First-principles data

MoW₄TaN₆ [P6̄m2, #187] / DFT (r2SCAN) / a: 2.872 Å / unit cell dimension c: 17.26 Å
Zn₄Cd₃MgO₈ [Pm, #6], N substitutional on O (N_O) (site 8 of 8), 1-in-16 replacement / r2SCAN+D4 / calculated widest gap in the density of states around EF: 0.537 eV / calculated HOMO-LUMO gap: 0.537 eV
BiMnNa [P4/nmm, #129] / AM05+U / maximum local spin moment: 4.341 μ_B; vs experiment: ordered moment 4.5 μB (powder, for Mn, 16 K, neutron diffraction)
TaHf₂C₂N [P3m1, #156], (112̄0) surface, film 4.8 angstroms in thickness / r2SCAN+SOC / electronic density of states near the Fermi level (within about 0.2 eV): 0.404 states/eV per atom
Li3ClI2 [Imm2], neutral I vacancy, 30-atom cell, from the pure elements / PET-OMat-S (machine-learned potential) / energy of formation: 3.19 eV
CrNa₂O₄ [I4̄2m, #121] / optPBE-vdW / electron effective mass m*: 2.97 m₀
Rh₂LaP₂ [I4/mmm, #139], neutral P-on-Rh antisite (P_Rh) (4-fold site), supercell size: 30 atoms / DFT-PBEsol / electronic density of states near the Fermi level (within about 0.4 eV): 0.373 states/eV per atom
MgIr2Sn2 [P2/c], Sb substituting for Sn (4-fold site), 1 in 12 / rev-vdW-DF2 (remark: doubtful: it includes the strain energy of another functional's geometry) / substitutional energy: 0.28 eV
Fe2Ge [P-62m], (10-10) surface, 17.1 Å film / DFT (r2SCAN) / electronic density of states near the Fermi level (within about 0.2 eV): 0.513 states/eV per atom / electron spin polarization in an energy window around EF: -44.68 % / maximum local spin moment: 2.909 μ_B
ZnSnTe₂ [Pmmn, #59] / hybrid DFT (HSE06) / calculated energy gap: 0.00 eV
TiMn2Ga3 [Cmmm], (100) surface, 5.7 Å film / PBEsol+DMFT / largest lasting magnetic moment of any d shell in the paramagnetic regime: 3.181 μ_B / largest instantaneous d-shell moment m_inst: 3.409 μ_B
2H-VS₂ [P6₃/mmc, #194], two-dimensional structure, 1L / r2SCAN+rVV10 / calculated energy gap: 0.48 eV
Sr3Zn2Ga [P-3m1] / DFT (r2SCAN) / formation energy from the elements: -0.26 eV/atom
CuCo₂Ru [P4/mmm, #123], neutral Ru monovacancy (V_Ru), 32-atom supercell, elemental reference states / DFT-PBEsol / energy of formation: 1.22 eV
MgLa2Sn9 [P4/mmm], neutral Sn vacancy (site 2 of 4), 24-atom cell, from the pure elements / r2SCAN+SOC (remark: doubtful: it includes the strain energy of another functional's geometry) / energy of formation: 0.78 eV
NbMg₂Ca₃O₆ [C2, #5] / SevenNet-0 (machine-learned potential) / formation energy from the elements: -2.46 eV/atom
SnGe₄Se₃Te₂ [P1, #1], neutral Se-on-Ge antisite (Se_Ge) (site 1 of 4), 30-atom supercell, elemental reference states / PET-OMat-S (machine-learned potential) / energy of formation: 1.11 eV
cubic antiperovskite Ca₃GeO, As substitutional on Ge (As_Ge), 1-in-8 replacement / PBEsol+D3(BJ) (remark: doubtful: it includes the strain energy of another functional's geometry) / substitutional energy: -0.71 eV
ZnTi₈Sb₂ [C2/m, #12] / DFT-PBEsol (remark: without LO-TO splitting) / highest-frequency Γ mode without LO–TO splitting: 289 cm⁻¹
Ga₄InSc₃O₁₂ [C2/m, #12] / DFT-PBEsol / isotropic shear modulus μ (Hill approximation): 79.88 GPa / polycrystalline Young's modulus (Hill): 209.9 GPa / max. Γ phonon freq. (computed cell): 676.3 cm⁻¹ / energy relative to the composition-weighted average of InGaO₃ and ScGaO₃ in their P63/mmc forms: 7.986 meV atom⁻¹ / ν_VRH: 0.314 / longitudinal sound velocity vl (polycrystalline): 7.390 km s⁻¹
Pt3Cu5 [Cmmm], neutral Cu-on-Pt antisite (next to 8 Cu and 4 Pt), 32-atom cell, Pt-rich / DFT (r2SCAN) / energy of formation: 0.23 eV
Sn₄ZrS₁₀ [C2/m, #12], two-dimensional structure, 1L / HSE06+D3(BJ) / calculated direct gap Eg,dir: 2.278 eV
Co₄AsP₃S₄ [Cm, #8] / DFT-PBEsol / volume per atom: 13.3 Å^3/atom
Ni3Fe [P4/mmm], (110) surface, 7.0 Å film / HSE12s / electronic density of states near the Fermi level (within about 0.2 eV): 0.272 states/eV per atom / electron spin polarization in an energy window around EF: -7.80 % / maximum local spin moment: 3.494 μ_B
YVO4 [I41/amd], Nb substituting for V, 1 in 6 / hybrid DFT (HSE06) (remark: doubtful: it includes the strain energy of another functional's geometry) / substitutional energy: -0.33 eV
Ni₄Pt₄Fe₃ [Immm, #71] / DFT (r2SCAN) / formation energy from the elements: -0.22 eV/atom
CaLiAs [Pnma, #62], (001) surface, film 15.7 angstroms in thickness / hybrid DFT (HSE06) / surface energy per unit area: 0.85 J/m2
Zn₂MgSr [R3̄m, #166] / hybrid DFT (HSE06) / electronic density of states near the Fermi level (within about 0.2 eV): 0.445 states/eV per atom / avg. Fermi velocity vF: 6.802 10⁵ m/s
Al₃Rh₂Mn [P4/mmm, #123], (101) surface, film 11.2 angstroms in thickness / HSEsol / calculated energy gap: 0.00 eV
TlAg₂AsS₄ [I222, #23], (010) surface, film 16.9 angstroms in thickness / MACE-MPA-0 (machine-learned potential) / surface energy per unit area: 0.10 J/m2
In3SbS6 [P21/m], (010) surface, 3.8 Å film / MACE-MPA-0 (machine-learned potential) / surface energy per unit area: 0.19 J/m2
InAlAsSb [P3m1], neutral In-on-As antisite, 36-atom cell / optB88-vdW (remark: doubtful) / net magnetic moment of the simulation cell (spin only): 0.232 μ_B / maximum local spin moment: 0.056 μ_B